Computed values

Calculations on a (010)-oriented surface of Ag7Al3 [Pmmn] with r²SCAN yield a surface energy of 0.9 J/m².
With r2SCAN+rVV10, we obtain for KZnScTe3 [Cmcm] an energy of formation of -1.2 eV per atom.
Calculations on FeSn15Te16 [Fmm2] with r2SCAN+rVV10 yield a density of 6.46 g/cm³, an energy above competing phases of 29 meV/atom, a cohesive energy of 3.27 eV/atom and a states at Fermi level of 0.00 per eV per atom.
Calculations on Zr4GaC2 [Cmcm] with r²SCAN yield an energy of formation of -0.8 eV per atom.
With r²SCAN, we obtain for Mg5AgGa2 [I4/mcm] a shear modulus of 10 GPa and a Young's modulus of 29 GPa.
Calculations on Ta63VN64 [Fm-3m] with PBEsol yield an energy of formation of -1.1 eV per atom.
Calculations on a (101)-oriented surface of SrBe8Cd7Sn16P32 [P-4] with r²SCAN yield a surface energy of 0.8 J/m².
With r2SCAN+rVV10, we obtain for a (001)-oriented surface of Sr2PdGa [Amm2] a surface energy of 0.5 J/m².
Calculations on the point defect C_i in Zr7Pt10 [Cmce] with r²SCAN yield a binding energy of one added C atom of -1.35 eV, a volume that one added C atom takes up of 6.4 Å³ and a change of the cell's net moment with one C atom added of 0.00 μB.
With r²SCAN, we obtain for Pd12Cu6Sb [R-3] a net moment of 0.0 μB per atom.
Calculations on Ti2Mo2C3 [C2/m] with r2SCAN, for its lowest face yield a surface energy of 1.99 J/m² and a work function of 4.00 eV.
With r2SCAN, for its lowest face, we obtain for Pd5Se4 [P21/c] a surface energy of 0.55 J/m² and a work function of 5.36 eV.
Calculations on ErAl2Si2 [P-3m1] with r²SCAN (remark: 4f moments left out) yield a net moment of 0.0 μB per atom.
With r2SCAN+rVV10, we obtain for the (510) surface of Hf5O2 [C2/c] a surface energy of 2.2 J/m².
Calculations on Tl2HgSiSe4 [I-42m] with QSGW with the vertex yield a band gap by QSGW with the vertex of 1.90 eV and a least direct gap by QSGW with the vertex of 1.90 eV.
With r²SCAN, we obtain for TbAuCd [P-62m] an energy of formation of -0.7 eV per atom.
With r²SCAN, we obtain for Mg2SeS [R-3m] a shear modulus of 52 GPa and a Young's modulus of 126 GPa.
Calculations on Ni4Cu4Zn [I4/mmm] with r²SCAN yield a volume of 11 Å³ per atom.
Calculations on Ba8Rh7SbF40 [P-1] with r²SCAN yield a computed band gap of 0.7 eV.
Calculations on Tb2FeC4 [Ibam] with r²SCAN (remark: 4f moments left out) yield a net moment of 0.0 μB per atom.
With r2SCAN+rVV10, we obtain for Cd2ZnTe2Se [Imm2] a density of 5.74 g/cm³, an energy above competing phases of 44 meV/atom and a cohesive energy of 2.59 eV/atom.
Calculations on a (112)-oriented surface of CeMg2Si2-type BaPd2As2 with r²SCAN yield a surface energy of 0.8 J/m².
Calculations on the (116) surface of Ca2TiPt7P3 [I-4m2] with the study of adsorption in BEEF-vdW (on RPBE's structures) yield a spread of the adsorption energy of CO over BEEF-vdW's ensemble of 0.11 eV.
Calculations on a (111)-oriented surface of Zr2Co3Ge4 [Cmce] with r²SCAN yield a surface energy of 1.6 J/m².
Calculations on the point defect Cu_Cd in Cd7ZnTe8 [F-43m] with the study of a defect (r2SCAN+rVV10, against HSE06's band edges, with one trapped carrier's self-interaction removed) yield a defect's formation energy in mid-gap, under the growth that favours it of 0.20 eV and a defect's formation energy in mid-gap on its cheapest site, under the growth that favours it of 0.20 eV.
Calculations on Ni3Te2 [P21/m] with r2SCAN+rVV10 yield a volume of 17 Å³ per atom. In the lab, it shows a volume of 17.41 Å³/atom (diffraction).
Calculations on a (01-18)-oriented surface of CdAlAsSe [R3m] with r2SCAN+rVV10 yield a surface energy of 0.7 J/m².
With HISS, we obtain for LiNbO3-type ZnGeO3 [R3c] a computed band gap by HISS of 4.72 eV and a computed excess of the least direct gap over the band gap by HISS of 0.00 eV.
With HSEsol, we obtain for Hg7CdZn24Se32 [Cm] a computed band gap of 1.7 eV.
With r²SCAN, we obtain for Hf2Zr2O [P4/mmm] a density of 9.99 g/cm³, an energy above competing phases of 55 meV/atom, a cohesive energy of 6.57 eV/atom and a states at Fermi level of 0.67 per eV per atom.
Calculations on In15RhSe16S8 [P1] with r2SCAN+rVV10 yield an energy of formation of -0.6 eV per atom.
Calculations on double perovskite Ba2ZnReO6 with r²SCAN yield a shear modulus of 61 GPa and a Young's modulus of 160 GPa.